AM05 run on Al2ScN3 (space group P3m1), uniaxial strain ε = +3% along [1-100] finished: average electron effective mass = 0.80 mₑ
DFT (PBE) run on ZrTiSi2 (space group Pmn21), at 5 GPa finished: average DOS within approximately ±0.2 eV of the Fermi level = 0.298 states/eV per atom
DFT (PBEsol) run on TaAgCo2 (space group P4/mmm) (remark: without LO-TO splitting) finished: highest-frequency Γ mode without LO–TO splitting = 264 cm-1
PET-MAD-S 1.6 (machine-learned potential) run on BiSbS3 (space group Cc) finished: heat of formation = -0.3 eV/atom
rev-vdW-DF2 run on SiMoN2Cl4 (space group Amm2) finished: average volume per atom = 25 A^3/atom
DFT (PBEsol) run on wurtzite AlAs finished: computed electronic band gap = 1.6 eV; vs experimental value: AlAs (F-43m): band gap = 2.16 eV
r2SCAN meta-GGA run on La3Ag3Si2Ge (space group P-6) finished: average volume per atom = 23 A^3/atom
DFT (PBEsol) run on YSc3AlN5 (space group I4mm) finished: heat of formation = -1.7 eV/atom
PET-OMat-S (machine-learned potential) run on LaYAu2Bi4 (space group P4mm), +2% uniaxial strain along [100] finished: E_strain = 1.723 meV/atom, axial stress under uniaxial loading (tensile positive) = 0.982 GPa
DFT-LDA run on gamma-P3N5 (space group Imm2), -2.4% isotropic strain within the (001) plane finished: static dielectric constant ε0 = 10; vs experimental value: P3N5 (amorphous): static permittivity = 4.4 (film, 298 K, plasma-deposited, independent of frequency)
DFT (PBEsol) run on Mn3GaN (space group Pm-3m) finished: average DOS within approximately ±0.2 eV of the Fermi level = 0.668 states/eV per atom, spin polarization ratio near the Fermi energy = -27.95 %, GH = 150.6 GPa, Young's modulus (Voigt–Reuss–Hill average) = 379.1 GPa, c11 = 520.5 GPa, c12 = 132.7 GPa
HSE06@PBE run on GaAlO3 (space group R32) finished: computed Eg^dir = 5.573 eV; vs experimental value: GaAlO3 (alloy, R-3c): band gap = 6.45 eV (film, XPS energy-loss onset)